When ZnHgTe2 [P3m1] is calculated with MN15-L, the computed energy band gap is 0.44 eV.
When stannous chloride [C2/m] ((100) biaxial strain, ε = +1.2%) is calculated with HSE06, the computed energy band gap is 2.72 eV. When unstrained SnCl2 (Pnma) is measured, the band gap is 3.9 eV.
We ran rVV10 on Hf2ZrSSe5 [Cm] ((001) biaxial strain, ε = +1%) and found that its computed energy band gap is 0.45 eV.
We ran TASK on InAl2GaBAs5 [Cm] ((001) biaxial strain, ε = +3%) and found that its computed energy band gap is 1.23 eV.
We ran HSE12 on InAl2N3 [P-3m1] (-0.8% uniaxial strain parallel to [11-20]) and found that its computed energy band gap is 4.26 eV.
When stannite Cu2CdSnTe4 is calculated with r²SCAN+rVV10, the computed energy band gap is 0.19 eV.
When FeIr2Rh [I-4m2] (pressure: 4 GPa) is calculated with HSE06, the computed energy band gap is 0.00 eV.
When Sc3ZrTi2Co6 [Cmmm] is calculated with r²SCAN+rVV10 (remark: doubtful), the computed energy band gap is 0.00 eV.
When Al3Co4Si4 [I-43m] is calculated with HSE06, the computed energy band gap is 0.00 eV.
We ran DD-r²SCANH on orthorhombic antimony trioxide [Pccn] and found that its computed energy band gap is 3.91 eV. In the lab, it shows a band gap of 3.32 eV (powder, UV-Vis diffuse reflectance).
We ran B3LYP on MgCd2Se3 [Cmc2_1] and found that its computed energy band gap is 2.56 eV.
When NiGeO3 [R3c] is calculated with HSE06 (remark: not the ground state), the computed energy band gap is 3.03 eV.